Computed values

compound & space group & system & expt. & functional & remark & computed Eg [eV] \\
\hline
Rh3Ni3Cu & Cm & lattice fixed to that of Co3Ni3Cu & - & HSE12s & - & 0.00 \\
Cd2SnZnO4 & P2/m & under 16 GPa pressure & - & WC & - & 0.00 \\
C7H8Te & P2_1 & - & - & HSE12 & - & 3.94 \\
AgCdF3 & Pm-3m & - & - & RS-DDH & - & 4.23 \\
HfVSn2S8 & P3m1 & moments aligned ferromagnetically & - & OFR2 & - & 0.00 \\
Heusler MnFe2Si & - & - & - & PBEsol+SOC & - & 0.00 \\
Hf3Ti2Se9Te & P3m1 & -4.5% uniaxial strain along [11-20] & - & HSE06+D3(BJ) & - & 0.00 \\
C4H5N3Te & P-1 & - & - & HSE06+D3(BJ) & - & 3.67 \\
HgCoC4N4Se4 & I-4 & -1.6% equibiaxial strain in (001) & - & HISS & doubtful: the k-points may have missed a band edge, or a crossing of bands & 3.83 \\
Sn2Te3 & P1 & +1% equibiaxial strain in (001) & - & PBEsol & doubtful: the gap is so narrow that the bands may be crossed or inverted & 0.02 \\
ZrTa3Sn2 & Fmm2 & - & - & LDA & - & 0.00 \\
α-Y2Si2O7 & P-1 & +0.5% uniaxial strain along [001] & - & r2SCAN & - & 5.47 \\
Mg2ZnSe2Te & I-4m2 & +3.38% shear strain between [100] and [001] & - & HSE06 & - & 2.48 \\
LaIrZn & P-62m & - & - & optB88-vdW & - & 0.00 \\
Sn3Pb3S2Te4 & Pm & +0.5% [100] uniaxial strain & - & HSE06 & - & 0.30 \\
Pb2FeSbO6 & Fm-3m & - & - & PBEsol & not the ground state & 0.34 \\
Mg2CdHg3O6 & C2/m & - & - & evGW0@PBEsol & - & 3.01 \\
AlB2 & P6/mmm & -2% uniaxial strain along [1-100] & - & HSE12 & - & 0.00 \\
Tl2FeSe2 & Ibam & on the lattice of K2FeSe2 & - & r²SCAN+rVV10 & - & 0.53 \\
YRu3AlAs & P-6m2 & - & - & HSEsol & - & 0.00 \\
Mn5Pb2Al & I4/mmm & - & - & HSE03 & doubtful: it relaxed to a cell whose proportions differ from the given one's by over 8% & 0.00 \\
Fr2Bi3 & Fmmm & - & - & TM & - & 0.00 \\
Mn2Co3Au3 & Pmmm & - & - & HSE06 & doubtful: it relaxed to a cell whose proportions differ from the given one's by over 8% & 0.00 \\
Zn2PbTe4 & I-42m & - & - & PBEsol+D3(BJ) & - & 0.00 \\
BaLaKS3 & Cmcm & lattice fixed to that of BaLaAgS3 & - & HSE06 & - & 2.20 \\
KHSe & Cc & - & - & HSE06 & - & 3.63 \\
C6H16Al2Cl4N2 & P-1 & -1% [010] uniaxial strain & - & HISS & - & 7.71 \\
chalcopyrite CuAlS2 & - & +1% equibiaxial strain in (110) & unstrained CuAlS2 (I-42d): band gap = 3.5 eV (optical absorption and thermoreflectance) & HSE06 & - & 3.13 \\
scheelite-type BaMoO4 & I4_1/a & +3% biaxial strain parallel to (001), zero out-of-plane strain & BaMoO4 (I41/a): optical gap = 4.43 eV (at an unstated temperature, by optical absorption, on a single crystal) & HSE06 & - & 5.68 \\
Al5As4Sb & R-3m & - & - & LDA & - & 0.00 \\
Pb2CSn & Ama2 & +1% equibiaxial strain in (001) & - & HSE06 & - & 0.00 \\
Mg4PtRh & Cmmm & - & - & PBEsol+DMFT & - & 0.00 \\